DFT results

CuAu-ordered AsGa2Sb, Pm-type order, 67% pairs of dissimilar atoms; PET-MAD-S 1.6 (machine-learned potential); volume: 25.8 Å³ per atom
InGaTe2 [C2/m]; r2SCAN meta-GGA; volume: 27.8 Å³ per atom
L10 FeNi, uniaxial strain ε = -3% along [110]; DFT-LDA; volume: 10.3 Å³ per atom; vs experiment: unstrained FeNi (P4/mmm): volume 11.49 Å³/atom (diffraction)
t-O2Zr; PET-OMAD-S (machine-learned potential); volume: 11.1 Å³ per atom; vs experiment: volume 11.16 Å³/atom (diffraction)
O8Ti3Zr [P2/m], -1.5% (100) biaxial strain; rigid-ion Morse (force field); volume: 10.9 Å³ per atom
LaP3V5 [Cmcm]; DFT (PBE); volume: 15.6 Å³ per atom
TiSnO4 [Pnc2], -2.4% uniaxial strain along [010]; PET-MAD-S 1.6 (machine-learned potential); volume: 11.0 Å³ per atom
Ru2NiAl3 [Pmmm], +0.75% uniaxial strain along [100]; DFT (PBE); volume: 13.1 Å³ per atom